DFT results

compound  symmetry  case  theory  result  experimental value
anatase (TiO2)  -  +1.5% strain along the [100] axis, no transverse cell relaxation  GFN1-xTB (tight binding)  total energy per atom referenced to zero strain 1.395 meV atom⁻¹; uniaxial stress (+ tensile, − compressive) 2.821 GPa  -
NaLuS2  R-3m  under biaxial strain of +3% in the (0001) plane  PBEsol  V/N 22 Å^3/atom  unstrained NaLuS2 (R-3m): volume = 21.69 Å³/atom (300 K, diffraction)
CdHg3Zn2S6  P3m1  -  Stillinger-Weber (force field)  bulk modulus 80 GPa  -
Rh5Zn  P4/mmm  -  SOGGA  average DOS within approximately ±0.4 eV of the Fermi level 1.189 states/eV per atom  -